Simulation summary

## B1 lithium chloride
DFT (LDA) results
computed minimum direct band gap: 6.597 eV
experiment: optical gap 8.6 eV (lowest absorption peak)

## MoSeTe, freestanding sheet, strained +2% along both in-plane axes
SevenNet-0 (machine-learned potential) results
remark: without LO-TO splitting
maximum zone-center phonon frequency (no LO-TO splitting): 271 cm⁻¹

## ordered Hf1.5Ti1.5C2 (P3m1, #156)
WC results
density of states N(E) averaged over approximately EF ± 0.2 eV: 0.396 states/eV per atom

## TiSiC2 (P3m1, #156)
DFT-PBEsol results
V/N: 11.5 Å^3/atom

## Cu2Co3Ni3 (P4mm, #99)
MACE-MPA-0 (machine-learned potential) results
V/N: 11.2 Å^3/atom

## Al4P2AsSb (Cm, #8), [010] axis strained uniaxially by +1.5%
PBE0@PBE results
computed minimum direct band gap: 2.278 eV

## ordered Ge0.125Si0.875 (P-43m, #215)
GW (G0W0 from PBEsol) results
computed band gap: 0.88 eV

## TaWMoS6, freestanding sheet, strained -1.2% along both in-plane axes
PET-OMAD-S (machine-learned potential) results
softest optical mode frequency at q = 0 (negative if unstable): 92.48 cm⁻¹